## monoclinic ordered In0.6Ga0.4N (Cm)
PBE0@PBE results
calculated band gap: 1.71 eV

## trigonal NbWSe2Te2 (P3m1), substitutional vanadium on the W site, substituted fraction x = 1/4
PBE+D3(BJ) results
remark: doubtful
density of states within about 0.4 eV of the Fermi level: 0.591 states/eV per atom

## Ga4Se3S, neutral Se-on-Ga antisite (site 4 of 4) in a sheet, 32-atom cell
HSE06@PBE results
remark: doubtful
electron affinity: 5.18 eV

## trigonal ordered Mg0.5Zn0.5O(11-20) slab (P3m1), 8.2 Å slab
LDA results
remark: doubtful: it includes the strain energy of another functional's geometry
surface energy: 1.43 J/m2

## TiNiSi2 (Pmn21), (100) surface, 7.6 Å film
PBE results
work function: 4.26 eV

## orthorhombic ordered Ga0.8Al0.2As(100) slab (Imm2), 6.0 Å slab
PBEsol results
ionization potential: 5.10 eV

## tetragonal PdZnAl4(100) slab (I422), 9.3 Å slab
PET-OMAD-S (machine-learned potential) results
surface energy: 1.17 J/m2

## orthorhombic Hf2ZrCN2 (Imm2)
r2SCAN results
density of states within about 0.4 eV of the Fermi level: 0.238 states/eV per atom

## vanadium aluminum carbide MAX phase, neutral Al vacancy defect (Va_Al), relative to the pure elements, supercell of 32 atoms
PET-MAD-S 1.6 (machine-learned potential) results
formation energy: 3.12 eV

## SnGeS2Se2 (Cm), sheet, 1 layer
PET-MAD-S 1.6+D3(BJ) (machine-learned potential) results
cleavage energy: 0.32 J/m2

## orthorhombic ordered AlP0.75As0.25 (Amm2), substitutional Te on the As site (TeAs), (001)-oriented, in-plane biaxial strain of -1.2%, 1 of 4 sites doped
PBE results
remark: doubtful: it includes the strain energy of another functional's geometry
substitution energy: 1.31 eV

## tetragonal Fe2CoAl(110) slab (P4/mmm), 5.7 Å slab
PBE results
work function: 4.43 eV

## monoclinic ordered Hf0.6Zr0.4N (C2/m)
PET-MAD-S 1.6 (machine-learned potential) results
volume: 11.9 Å³/atom

## trigonal ordered CdS0.75Se0.25 (P3m1), substitutional P on the Se site (PSe), 25% P doping
HSE06 results
remark: doubtful: the k-mesh, or the interpolation on it, may be too coarse
calculated widest gap near the Fermi level: 1.414 eV
net spin moment of the cell: 0.000 μB
largest spin moment on one atom: 0.000 μB

## Hf3TaW2N6 (P-6)
SevenNet-0 (machine-learned potential) results
bulk modulus: 232 GPa

## monoclinic Bi2InSbS2Te4 (Pm)
PBE+D3(BJ) results
calculated band gap: 0.38 eV

## monoclinic ZrO2 (P21/c), (010) surface, 7.8 Å film
LDA results
electron affinity: 1.82 eV
observed: ZrO2 (phase not stated): electron affinity 2.5 eV

## rhombohedral LuSc3Ga2Al2O12 (R3)
PBE results
electron effective mass: 0.54 m_e

## hexagonal MoSeTe (P-6m2)
LDA results
remark: doubtful: it includes the strain energy of another functional's geometry
formation energy: -0.44 eV/atom

## trigonal ordered Ga0.5Al0.5N(11-20) slab (P3m1), 7.9 Å slab
HSE06@PBE results
calculated band gap: 3.29 eV

## orthorhombic In2GaPAs2 (Imm2), neutral As vacancy defect (VAs) (next to 2 Ga and 2 In), 30-atom supercell
PBEsol+D3(BJ) results
remark: doubtful
net spin moment of the cell: 0.001 μB
largest spin moment on one atom: 0.000 μB

## orthorhombic HfZrTi2O8 (C222)
PBE results
volume: 13.0 Å³/atom

## dititanium oxide (Ti2O), (10-11) film, approximately 11 Å thick
PBE results
work function: 3.47 eV

## TiSiO4 (Pmn21), (100) surface, 4.2 Å film
PBE results
electron affinity: 6.09 eV

## cubic zirconium nitride, substitutional Sc on the Zr site (ScZr), substituted fraction x = 1/16
PBE results
lattice constant a: 4.591 Å
mean distance from the doped site to its 6 nearest neighbours: 2.276 Å
change in volume per atom: -0.364 %

## CdZn3Se4 (Pmm2), Br substituting for Se (next to 4 Zn), under +1.2% of biaxial strain in the (100) plane ({110} on the underlying cubic axes), 1 in 16
PBEsol results
calculated widest gap near the Fermi level: 0.575 eV
calculated gap between filled and empty levels: 0.000 eV
observed: CdZn3Se4 (alloy, F-43m): band gap 2.46 eV (film, 15 K, photoluminescence)

## phi-AgIn2(101) slab (I4/mcm), 4.4 Å slab
r2SCAN results
remark: doubtful
density of states within about 0.2 eV of the Fermi level: 0.537 states/eV per atom

## rhombohedral ordered Sn0.5Ge0.25Si0.25 (R3m), substitutional In on the Sn site (InSn) (next to 1 Si and 3 Sn), substituted fraction x = 1/14
PBE results
density of states within about 0.4 eV of the Fermi level: 0.222 states/eV per atom

## tetragonal HfCd (P4/nmm)
PBEsol results
volume: 20.7 Å³/atom

## orthorhombic MnFeCo2Ni4 (Pmm2)
PBEsol results
lattice constant a: 3.494 Å
lattice constant b: 3.502 Å
lattice constant c: 6.980 Å

## HfTi5C3N3 (Pm), neutral C vacancy (site 2 of 3), 24-atom cell
PBE results
mean outward shift of the defect site's first shell of neighbours: 0.073 Å
largest shift of a host atom: 0.115 Å

## AgCuS (Pnma), Mg substituting for Cu, 1 in 8
PBE results
calculated gap between filled and empty levels: 0.000 eV